r2SCAN meta-GGA predicts that the Ca-Hf-Pd compound CaHf5Pd (space group I4/mmm, #139) has a calculated band gap of 0.00 eV. r2SCAN meta-GGA gives YPdRuO5 (space group C2/m) a calculated band gap of 0.00 eV. HSE06 hybrid DFT gives the bismuth selenide Bi2Se3 (space group Fddd, #70) a calculated band gap of 1.03 eV. As measured, Bi2Se3 (tetradymite, R-3m) has a band gap of 0.27 eV (298 K). r2SCAN meta-GGA predicts that Ba3Cr2S7 (space group P21/m) has a calculated band gap of 0.34 eV. r2SCAN meta-GGA predicts that Ba3RhAs3 (space group C2/m) has a calculated band gap of 0.00 eV. r2SCAN meta-GGA predicts that the indium carbide In8C (space group Pmma, #51) has a calculated band gap of 0.00 eV. r²SCAN+U predicts that the bismuth chromium oxide BiCrO3 (space group Ima2, #46) has a calculated band gap of 2.08 eV. Experiment gives BiCrO3 (monoclinic distorted perovskite, C2/c) a band gap of 1.4 eV (powder, soft X-ray emission and absorption). r²SCAN+U+rVV10 gives the hafnium vanadium oxide HfV2O5 (space group P21/c, #14) a calculated band gap of 0.83 eV. r2SCAN meta-GGA gives AcFeO3 (space group Imma) a calculated band gap of 1.72 eV. HSE06 hybrid DFT predicts that KAg3Te2 (space group C2/m) has a calculated band gap of 0.89 eV. HSE06 hybrid DFT gives LiYTeS (space group P3m1, #156) a calculated band gap of 1.61 eV. r2SCAN meta-GGA gives the aluminum ruthenium oxide Al2RuO6 (space group P321, #150) a calculated band gap of 0.00 eV. r2SCAN meta-GGA gives RbK2LiGe3Si (space group P212121) a calculated band gap of 1.63 eV. HSE06 hybrid DFT predicts that the iron tungsten nitride FeWN2 (space group P63/mmc, #194) has a calculated band gap of 0.63 eV. HSE06 hybrid DFT predicts that 3R-GaSe has a calculated band gap of 1.84 eV. As measured, GaSe (R3m) has a band gap of 2.0 eV. r²SCAN+U predicts that MnInO2(BO3) (space group P21/c, #14) has a calculated band gap of 1.30 eV. GW (G₀W₀@HSE06) predicts that In3As5O12 (space group I-43m) (start: HSE06) has a calculated band gap of 4.77 eV. r²SCAN+U predicts that Fe8V7O24 (space group P1) has a calculated band gap of 0.38 eV. r²SCAN+rVV10 gives CuMgMnPtSe4 (space group P-1) a calculated band gap of 0.00 eV. r²SCAN+rVV10 gives the magnesium zirconium selenide MgZrSe3 (space group P21/m, #11) a calculated band gap of 0.85 eV. r²SCAN+U gives NaMn2ScO4 (space group R-3m) a calculated band gap of 2.22 eV. HSE06 hybrid DFT gives the lithium manganese oxide LiMnO2 (space group Pmmn, #59) a calculated band gap of 3.46 eV. HSE06 hybrid DFT predicts that In4C3PH11F12 (space group Cm, #8) has a calculated band gap of 2.27 eV. r2SCAN meta-GGA predicts that Be2As2O7 (space group P-1, #2) has a calculated band gap of 3.54 eV. HSE06 hybrid DFT predicts that Ba3SrY2Sb2O12 (space group R3) has a calculated band gap of 5.81 eV. r2SCAN meta-GGA predicts that the gadolinium bismuth oxide GdBiO3 (space group Cc, #9) has a calculated band gap of 2.22 eV. Measurements on GdBiO3 (fluorite-type cubic, Fm-3m) find a band gap of 2.25 eV (powder, UV-Vis diffuse reflectance). r2SCAN meta-GGA gives the erbium manganese boride ErMn3B2 (space group P6/mmm, #191) (remark: 4f levels left out) a calculated band gap of 0.00 eV. G0W0 with spin-orbit coupling gives Ga2Se2S (space group Cc, #9) a calculated band gap of 3.02 eV. HSE06 hybrid DFT gives AgFeF5 (space group C2/m) a calculated band gap of 2.96 eV. GW (G₀W₀@HSE06) predicts that the silver bismuth fluoride AgBiF4 (space group I41/amd, #141) has a calculated band gap of 6.47 eV. r2SCAN meta-GGA gives the indium germanide In2Ge (space group I-4m2, #119) a calculated band gap of 0.00 eV. HSE06 hybrid DFT gives the Cs-Mg-In-Sn compound Cs3MgInSn3 (space group P21/m, #11) a calculated band gap of 1.32 eV.